DFT results

crystal & space group & theory & remark & result & experiment \\
\hline
La2Sn2O7 & Fd-3m & r2SCAN & - & pressure coefficient of the band gap dE_g/dP 51.0 meV/GPa; calculated volume deformation potential of the band gap a$_V$ -8.84 eV; calculated volume deformation potential of the minimum direct band gap -8.84 eV; bulk modulus 173 GPa & bulk modulus 188.9 GPa (powder, ultrasonic resonance) \\
triclinic Zn$_2$InF$_8$ & P$\bar{1}$ & r2SCAN+rVV10 & - & pressure coefficient of the band gap dE_g/dP -26.0 meV/GPa; calculated volume deformation potential of the band gap a$_V$ 0.93 eV; calculated volume deformation potential of the minimum direct band gap 0.74 eV; d ln M/d ln V 0.06; bulk modulus 35.9 GPa & - \\
Rh2O3(II)-type gallium(III) oxide & - & r2SCAN & - & pressure coefficient of the band gap dE_g/dP 44.1 meV/GPa; calculated volume deformation potential of the band gap a$_V$ -10.4 eV; calculated volume deformation potential of the minimum direct band gap -10.2 eV; bulk modulus 236 GPa & Ga2O3 (β, C2/m): bulk modulus 185 GPa (298 K, Voigt average of measured single-crystal stiffnesses) \\
NiAu2(CN)8·8H2O & P-1 & r2SCAN+rVV10 & - & pressure coefficient of the band gap dE_g/dP -75.4 meV/GPa; calculated volume deformation potential of the band gap a$_V$ 1.30 eV; calculated volume deformation potential of the minimum direct band gap 1.30 eV; d ln M/d ln V -0.03; bulk modulus 17.3 GPa & - \\
nickel(II) orthosilicate olivine & - & r2SCAN+U & - & pressure coefficient of the band gap dE_g/dP 9.0 meV/GPa; calculated volume deformation potential of the band gap a$_V$ -1.43 eV; calculated volume deformation potential of the minimum direct band gap -1.38 eV; d ln M/d ln V 0.05; bulk modulus 160 GPa & bulk modulus 164.5 GPa (Brillouin spectroscopy) \\
triclinic MnAl$_2$Se$_3$S & P1 & r2SCAN & - & pressure coefficient of the band gap dE_g/dP -48.6 meV/GPa; calculated volume deformation potential of the band gap a$_V$ 1.96 eV; d ln M/d ln V 0.04; bulk modulus 40.3 GPa & - \\
orthorhombic Cs$_2$MgCl$_4$ & Pnma & r2SCAN+rVV10 & - & pressure coefficient of the band gap dE_g/dP 123 meV/GPa; calculated volume deformation potential of the band gap a$_V$ -1.78 eV; calculated volume deformation potential of the minimum direct band gap -1.84 eV; bulk modulus 14.5 GPa & - \\
orthorhombic Rb$_2$LiTiF$_6$ & Immm & r2SCAN+U & - & pressure coefficient of the band gap dE_g/dP -10.7 meV/GPa; calculated volume deformation potential of the band gap a$_V$ 0.52 eV; calculated volume deformation potential of the minimum direct band gap 0.42 eV; d ln M/d ln V 0.02; bulk modulus 48.7 GPa & - \\
BaGa2SiSe6 & P1 & r2SCAN+rVV10 & - & pressure coefficient of the band gap dE_g/dP -92.9 meV/GPa; calculated volume deformation potential of the band gap a$_V$ 3.19 eV; calculated volume deformation potential of the minimum direct band gap 2.76 eV; bulk modulus 34.3 GPa & - \\
hexagonal Tb$_3$CuGeSe$_7$ & P6$_3$ & r2SCAN & 4f levels left out & pressure coefficient of the band gap dE_g/dP 15.9 meV/GPa; calculated volume deformation potential of the band gap a$_V$ -0.87 eV; calculated volume deformation potential of the minimum direct band gap -0.97 eV; bulk modulus 54.4 GPa & - \\
Sr2YGaS5 & Cmc21 & r2SCAN & - & pressure coefficient of the band gap dE_g/dP -13.2 meV/GPa; calculated volume deformation potential of the band gap a$_V$ 0.63 eV; calculated volume deformation potential of the minimum direct band gap 0.63 eV; bulk modulus 47.9 GPa & - \\
monoclinic C$_{16}$H$_{17}$NO$_2$S & P2$_1$ & r2SCAN+rVV10 & - & pressure coefficient of the band gap dE_g/dP -118 meV/GPa; calculated volume deformation potential of the band gap a$_V$ 1.28 eV; calculated volume deformation potential of the minimum direct band gap 0.95 eV; bulk modulus 10.9 GPa & - \\
MgMn2Si4O12 & C2 & r2SCAN+U & - & pressure coefficient of the band gap dE_g/dP 12.5 meV/GPa; calculated volume deformation potential of the band gap a$_V$ -1.72 eV; calculated volume deformation potential of the minimum direct band gap -1.33 eV; d ln M/d ln V 0.21; bulk modulus 137 GPa & - \\
CaAlSiN3 & P21 & r2SCAN & - & pressure coefficient of the band gap dE_g/dP 2.4 meV/GPa; calculated volume deformation potential of the band gap a$_V$ -0.44 eV; calculated volume deformation potential of the minimum direct band gap -0.45 eV; bulk modulus 182 GPa & - \\
triclinic C$_{26}$H$_{46}$Si$_2$ & P$\bar{1}$ & r2SCAN+rVV10 & - & pressure coefficient of the band gap dE_g/dP -23.0 meV/GPa; calculated volume deformation potential of the band gap a$_V$ 0.23 eV; calculated volume deformation potential of the minimum direct band gap 0.23 eV; bulk modulus 10.2 GPa & - \\
rhombohedral LaMg$_3$Sb$_3$ & R$\bar{3}$ & r2SCAN+rVV10 & - & pressure coefficient of the band gap dE_g/dP -26.0 meV/GPa; calculated volume deformation potential of the band gap a$_V$ 1.12 eV; calculated volume deformation potential of the minimum direct band gap 0.25 eV; bulk modulus 43.1 GPa & - \\
monoclinic CuInF$_6$ & C2/m & r2SCAN+rVV10 & - & pressure coefficient of the band gap dE_g/dP -2.7 meV/GPa; calculated volume deformation potential of the band gap a$_V$ 0.11 eV; calculated volume deformation potential of the minimum direct band gap 0.01 eV; d ln M/d ln V 0.03; bulk modulus 39.7 GPa & - \\
orthorhombic RuTa$_2$O$_7$F & Cmmm & r2SCAN & - & pressure coefficient of the band gap dE_g/dP 0.4 meV/GPa; calculated volume deformation potential of the band gap a$_V$ -0.10 eV; calculated volume deformation potential of the minimum direct band gap -0.37 eV; d ln M/d ln V 0.33; bulk modulus 240 GPa & - \\
monoclinic CsMoO$_2$(NO$_3$)$_3$ & C2 & r2SCAN & - & pressure coefficient of the band gap dE_g/dP -1.7 meV/GPa; calculated volume deformation potential of the band gap a$_V$ 0.02 eV; calculated volume deformation potential of the minimum direct band gap 0.10 eV; bulk modulus 11.3 GPa & - \\
CuGa2O4 & I41/amd & r2SCAN & - & pressure coefficient of the band gap dE_g/dP 12.0 meV/GPa; calculated volume deformation potential of the band gap a$_V$ -2.17 eV; calculated volume deformation potential of the minimum direct band gap -2.18 eV; d ln M/d ln V -0.01; bulk modulus 181 GPa & - \\
cubic TiFeRuSi & F$\bar{4}$3m & r2SCAN & - & pressure coefficient of the band gap dE_g/dP -4.7 meV/GPa; calculated volume deformation potential of the band gap a$_V$ 1.18 eV; calculated volume deformation potential of the minimum direct band gap -1.12 eV; bulk modulus 254 GPa & - \\
FrOCN & Ima2 & r2SCAN & - & pressure coefficient of the band gap dE_g/dP 78.1 meV/GPa; calculated volume deformation potential of the band gap a$_V$ -1.40 eV; calculated volume deformation potential of the minimum direct band gap -1.40 eV; bulk modulus 17.9 GPa & - \\
rhombohedral ZnAl$_4$As$_4$Se & R3m & r2SCAN & - & pressure coefficient of the band gap dE_g/dP -26.2 meV/GPa; calculated volume deformation potential of the band gap a$_V$ 1.92 eV; calculated volume deformation potential of the minimum direct band gap -5.12 eV; bulk modulus 73.3 GPa & - \\
triclinic MnNbO$_3$ & P$\bar{1}$ & r2SCAN+U & - & pressure coefficient of the band gap dE_g/dP -9.9 meV/GPa; calculated volume deformation potential of the band gap a$_V$ 1.57 eV; calculated volume deformation potential of the minimum direct band gap 1.74 eV; d ln M/d ln V 0.11; bulk modulus 159 GPa & - \\
rhombohedral NaCa$_3$RuO$_6$ & R$\bar{3}$c & r2SCAN & - & pressure coefficient of the band gap dE_g/dP -4.9 meV/GPa; calculated volume deformation potential of the band gap a$_V$ 0.55 eV; calculated volume deformation potential of the minimum direct band gap 0.67 eV; d ln M/d ln V 0.14; bulk modulus 113 GPa & - \\
orthorhombic BaSr$_2$SnS$_4$ & Imma & r2SCAN+rVV10 & - & pressure coefficient of the band gap dE_g/dP -89.5 meV/GPa; calculated volume deformation potential of the band gap a$_V$ 4.80 eV; calculated volume deformation potential of the minimum direct band gap 0.52 eV; bulk modulus 53.6 GPa & - \\
BSF & Amm2 & r2SCAN+rVV10 & - & pressure coefficient of the band gap dE_g/dP -196 meV/GPa; calculated volume deformation potential of the band gap a$_V$ 2.42 eV; calculated volume deformation potential of the minimum direct band gap 1.10 eV; bulk modulus 12.3 GPa & - \\
Ca3MoO6 & R-3 & r2SCAN & - & pressure coefficient of the band gap dE_g/dP 15.6 meV/GPa; calculated volume deformation potential of the band gap a$_V$ -1.83 eV; calculated volume deformation potential of the minimum direct band gap -1.83 eV; bulk modulus 117 GPa & - \\
cubic Th$_3$P$_4$ (thorium(IV) phosphide) & I$\bar{4}$3d & r2SCAN & - & pressure coefficient of the band gap dE_g/dP -19.3 meV/GPa; calculated volume deformation potential of the band gap a$_V$ 2.13 eV; calculated volume deformation potential of the minimum direct band gap 0.42 eV; bulk modulus 111 GPa & bulk modulus 126 GPa \\
MgTiMo(PO4)3 & R3c & r2SCAN+U & - & pressure coefficient of the band gap dE_g/dP -1.5 meV/GPa; calculated volume deformation potential of the band gap a$_V$ 0.19 eV; calculated volume deformation potential of the minimum direct band gap 0.19 eV; d ln M/d ln V 0.04; bulk modulus 128 GPa & - \\
hexagonal CsNdS$_2$ & P6$_3$/mmc & r2SCAN+rVV10 & 4f levels left out & pressure coefficient of the band gap dE_g/dP -35.2 meV/GPa; calculated volume deformation potential of the band gap a$_V$ 1.55 eV; calculated volume deformation potential of the minimum direct band gap 2.20 eV; bulk modulus 44.0 GPa & - \\
BaY2Si2O7F2 & P-1 & r2SCAN & - & pressure coefficient of the band gap dE_g/dP 48.9 meV/GPa; calculated volume deformation potential of the band gap a$_V$ -4.26 eV; calculated volume deformation potential of the minimum direct band gap -4.28 eV; bulk modulus 87.2 GPa & - \\